DFT results

[r2SCAN] ScGa3Al2N6 in Cm, No. 8, V_Al⁰ (site 1 of 2), cell size N_atoms = 36: net spin magnetisation per cell = 3.001 μB, largest single-site spin moment (m_max) = 0.559 μB
[PET-MAD-S 1.6 (machine-learned potential)] Hf2TiC3 in I4/mmm, (110) surface, 4.5 Å film: surface energy σ = 1.90 J/m^2
[PBEsol] α-CsCl in Pm-3m: lattice constant a = 4.063 Å, density = 4.169 g/cm³, average nearest-neighbor distance = 3.518 Å, shortest interatomic distance d_min = 3.518 Å [experiment: a = 4.12 Å (cubic CsCl type, quoted experimental value), density 3.95 g/cm³ (initial density of shock specimen)]
[MACE-MPA-0 (machine-learned potential)] Cu3AlIn2O6(010) in C2/m, No. 12, 14.2-Å-thick slab: surface energy σ = 0.98 J/m^2